Calculated properties

[PBEsol] BeHgCdS3 (Imm2, #44): harmonic mean of the directional hole effective masses = 0.288 m_e, median energy of optical transitions = 5.240 eV
[PBEsol] wurtzite ZnS (P63mc): harmonic mean of the directional hole effective masses = 0.438 m_e; vs experiment: hole mass = 1.4 m_e (along c, top)
[GLLB-SC] HfSeH2 (R3m, #160): harmonic mean of the directional hole effective masses = 0.541 m_e
[PBEsol] C10H8I2N2Pt (C2/c, #15): harmonic mean of the directional hole effective masses = 2.797 m_e